Computed values

AgCuAl2 (space group I-4m2); DFT (LDA); V/N: 14 Å³/atom
LaPtGe (space group P63/mmc); DFT (r2SCAN); average DOS within approximately ±0.2 eV of the Fermi level: 0.907 states/eV per atom; direction-averaged Drude plasma frequency: 4.398 eV; basal-plane Drude plasma energy ħω_p: 4.894 eV; c-axis unscreened plasma energy: 3.185 eV; product of resistivity and electron mean free path, averaged over directions: 11.75 10⁻¹⁶ Ω m²; bulk resistivity × MFP, basal plane: 10.89 10⁻¹⁶ Ω m²
TlGeSbCl6 (space group P312); DFT (PBEsol); minimum optical phonon frequency ω_min at the Γ point (imaginary modes negative): -75.92 1/cm; direction-averaged optical dielectric constant: 4.261; direction-averaged n(0): 2.064
W3Fe (space group R-3m); hybrid DFT (HSE06); average DOS within approximately ±0.4 eV of the Fermi level: 0.425 states/eV per atom; maximum site-projected spin moment: 3.053 Bohr magnetons
LaZnGa (space group Imm2); DFT (r2SCAN); V/N: 22 Å³/atom
LiBaAs (space group P6_3/mmc); DFT (r2SCAN) (remark: doubtful); effective mass of electrons: 0.27 m_0
LuB2C2 (space group I4/mcm); DFT (r2SCAN); E_form: -0.5 eV atom⁻¹
ordered Mg0.4Cd0.6S0.8Se0.2 (space group Imm2); DFT (PBEsol) (remark: without LO-TO splitting); highest Γ-point phonon frequency: 364 1/cm
Ca3Cu2Zn2P4 (space group P-3m1); DFT (PBEsol); minimum optical phonon frequency ω_min at the Γ point (imaginary modes negative): 59.65 1/cm
MgO (space group Fm-3m), +1.5% axial strain along [111] at fixed cross-section; DFT (LDA); elastic strain energy: 2.364 meV atom⁻¹; uniaxial stress (tension positive): 5.438 GPa
SrO2 (space group Immm), at 10 GPa; DFT (PBEsol) (remark: without LO-TO splitting); highest Γ-point phonon frequency: 931 1/cm; vs experiment: SrO2 (I4/mmm) at ambient pressure: highest zone-centre phonon = 865 cm⁻¹ (powder, Raman)
PbLaO2F (space group P21/m); SevenNet-0 (machine-learned potential); minimum optical phonon frequency ω_min at the Γ point (imaginary modes negative): 54.60 1/cm
Na4H2O2BrCl (space group Pm), -3% axial strain along [010] at fixed cross-section; DFT (r2SCAN); elastic strain energy: 3.431 meV atom⁻¹; uniaxial stress (tension positive): -2.387 GPa
ordered ZnSe0.8Te0.2 (space group I-4m2), -2% (100) biaxial strain; r²SCAN+D4; elastic strain energy: 7.101 meV atom⁻¹; mean in-plane normal stress in the tension-positive convention: -2.438 GPa
Hf3WCN3 (space group Amm2); DFT (PBEsol); V/N: 11 Å³/atom
FeAl (space group Imma), +1% (001) biaxial strain; DFT (PBEsol); net magnetization: 0.9 μ_B/atom
HgCd3S3Te (space group R3m); Stillinger-Weber (force field); minimum optical phonon frequency ω_min at the Γ point (imaginary modes negative): 41.15 1/cm
ordered W0.75Mo0.25C (space group Amm2); DFT (PBEsol); B0: 400 GPa
RbNa2AgSO (space group Pmn21); r²SCAN+D3(BJ); effective mass of electrons: 0.63 m_0
Ge3Si2C (space group I-4m2); GFN1-xTB (tight binding); θD from the mean sound velocity: 391.9 K
K2NiF4-type Ca2SiO4 (space group I4/mmm); DFT (r2SCAN); a-axis lattice constant: 3.566 Å; c: 11.64 Å; ρ_calc: 3.864 g cm⁻³; average nearest-neighbor distance: 1.941 Å; minimum first-shell coordination distance d_min of Si: 1.783 Å; first-shell Si bond distance (max.): 1.808 Å; vs experiment: a = 3.564, c = 11.66 Å (powder); Ca2SiO4 (phase not stated): density = 3.27 g/cm³ (monoclinic)
AuGeBi (space group P3m1); r²SCAN-L; average DOS within approximately ±0.2 eV of the Fermi level: 0.500 states/eV per atom; average Fermi velocity: 10.73 10⁵ m/s
Al2SeS (space group R3m); DFT (PBEsol); computed band gap: 0.0 eV
GdNiAs (space group P6_3/mmc), constrained to the LaNiAs lattice; PBEsol+DMFT; largest persistent d-electron local moment in the paramagnet: 0.040 Bohr magnetons; largest instantaneous d-shell magnetic moment: 0.983 Bohr magnetons; quasiparticle mass enhancement: 1.121
AgNiGaAl (space group P4mm); SevenNet-l3i5 (machine-learned potential); minimum optical phonon frequency ω_min at the Γ point (imaginary modes negative): 46.22 1/cm
Li2PbCl4 (space group C2/m); DFT (r2SCAN); first-shell ⟨d⟩ at the Cl site: 2.396 Å
stannite-type Cu2CdSiTe4; DFT (r2SCAN); E_form: -0.2 eV atom⁻¹
La2O2Se (space group I4/mmm); MS1; V/N: 21 Å³/atom; vs experiment: La2O2Se (P-3m1): volume = 20.44 Å³/atom (diffraction)
Ba2SeF2 (space group I4/mmm); GLLB-SC; effective mass of electrons: 0.44 m_0
chalcopyrite BeSiAs2; HSEsol; computed band gap: 1.6 eV
PdCu (space group R-3m), on the lattice of PdAg; DFT (r2SCAN); electrical resistivity at 300 K: 7 μΩ·cm; vs experiment: unstrained PdCu (Pm-3m): resistivity = 5.48 μΩ cm (polycrystal, 295 K, resistometry)
ScAg2InO4 (space group P-3m1); DFT (PBEsol); V/N: 14 Å³/atom